First-principles data

r2SCAN meta-GGA predicts that Mo$_{3}$Sc$_{2}$N$_{6}$ (P6$_{3}$/mcm) has a volume per atom of 11 Å^3/atom.
r2SCAN meta-GGA predicts that KGeTaO5 (Pnna) has a volume per atom of 15 Å^3/atom. Experiment gives KGeTaO5 (Pna21) a volume of 15.31 Å³/atom (diffraction).